First-principles data

Al2 Co1 Cu1 [Cmme, No. 67] was studied in DFT (r2SCAN), where its mean atomic volume equals 12.1 Å³ per atom. Within DFT (r2SCAN), Ge1 Li3 [R-3m, No. 166] is found to have a mean atomic volume of 15.1 Å³ per atom. Within DFT (r2SCAN), K1 Li2 P2 Th1 [R-3m, No. 166] is found to have a mean atomic volume of 25.1 Å³ per atom. Within DFT (r2SCAN), Li7 Rh1 Ru1 [P3m1, No. 156] is found to have a mean atomic volume of 14.0 Å³ per atom. In experiments on As1 Ge1 Se1 (Pnna), the volume is 24.94 Å³/atom (diffraction). As1 Ge1 Se1 [C2/m, No. 12] was studied in r²SCAN+D4, where its mean atomic volume equals 28.4 Å³ per atom. Cu2 K1 Pt2 Sb2 [R-3m, No. 166] was studied in DFT (r2SCAN), where its mean atomic volume equals 21.6 Å³ per atom. Within DFT (PBE), Au3 Ba2 Zn1 [P-6m2, No. 187] is found to have a mean atomic volume of 29.1 Å³ per atom. Bi1 Br1 Mn1 S2 [C2/m, No. 12] was studied in r²SCAN+rVV10, where its mean atomic volume equals 23.2 Å³ per atom. Within DFT (r2SCAN), CsAgICl [Cmc21] is found to have a mean atomic volume of 36.1 Å³ per atom. CaRhCuZn3 [P-6m2] was studied in DFT (r2SCAN), where its mean atomic volume equals 16.4 Å³ per atom. Measurements on Ca3 O6 W1 (P21/c) find a volume of 12.91 Å³/atom (diffraction). Ca3 O6 W1 [P2_1/c, No. 14] was studied in DFT (r2SCAN), where its mean atomic volume equals 12.8 Å³ per atom. Zr4SnC3 [R-3m] was studied in DFT (r2SCAN), where its mean atomic volume equals 15.6 Å³ per atom.